PBE+D3(BJ) predicts that a sheet of MoSSe [C2/m] (2 layers) has a computed band-gap energy of 1.10 eV. Measurements on MoSSe (P3m1) find an optical gap of 1.78 eV (film, 1 layer, 0 K, photoluminescence of the neutral exciton).
DFT (PBEsol) gives Ba₂HfO₁₂Sc₄Zr [Pm, no. 6] a computed band-gap energy of 3.34 eV.
DFT (PBEsol) gives the (010) surface of orthorhombic CsPbBr3 [Pnma] (4.5 Å film) a computed band-gap energy of 3.80 eV.
hybrid DFT (HSE06) predicts that the (1 0 0) surface of Y₂O₂Te (yttrium oxytelluride) [I4/mmm, no. 139] (7.8 Å thick) has a computed band-gap energy of 1.39 eV.
DFT (PBEsol) predicts that the (10-10) surface of wurtzite indium antimonide [P6₃mc, no. 186] (15.9 Å thick) has a computed band-gap energy of 0.38 eV. Experiment gives bulk InSb (F-43m) a band gap of 0.16 eV.
DFT (PBE) gives Cu₂LiNaO₄ [P-1, no. 2] a computed band-gap energy of 0.42 eV.
DFT (r2SCAN) gives B19 AuTi a computed band-gap energy of 0.00 eV.
hybrid DFT (HSE06) gives a sheet of scacchite (MnCl2) [R-3m] (3 layers) (remark: not the ground state; doubtful: the step to a band edge, which was taken from another method's bands, may not hold here) a computed band-gap energy of 4.51 eV.
HSE06@PBE predicts that the (1 1 0) surface of zincblende aluminum antimonide (8.7 Å thick) has a computed band-gap energy of 1.38 eV. As measured, bulk AlSb (sphalerite, F-43m) has a band gap of 1.6 eV (298 K).
HSE06@PBE predicts that the (1 1 0) surface of zircon-type lutetium phosphate [I4₁/amd, no. 141] (9.6 Å thick) has a computed band-gap energy of 6.48 eV. In the lab, bulk LuPO4 (I41/amd) shows an optical gap of 8.6 eV (host exciton creation energy).
DFT (r2SCAN) predicts that the (1 0 0) surface of B₂CLaRh₂ [I4/mmm, no. 139] (3.9 Å thick) has a computed band-gap energy of 0.00 eV.
HSE06@PBE predicts that BaSrF2I2 [P21/m] has a computed band-gap energy of 5.07 eV.